DFT results

## PtCu3 [C2/m]
PET-MAD-S 1.6 (machine-learned potential) results
mean atomic volume: 12.6 Å³ per atom

## Nb2Cr2CN [P4mm]
r²SCAN results
mean atomic volume: 11.3 Å³ per atom

## In2GaAlAs4 [Cm]
PBE+D3 results
mean atomic volume: 26.3 Å³ per atom

## orthorhombic perovskite barium titanate, [010] axis strained uniaxially by +2%
SevenNet-0 (machine-learned potential) results
mean atomic volume: 13.9 Å³ per atom
experiment: unstrained BaTiO3 (Amm2): volume 12.87 Å³/atom (diffraction)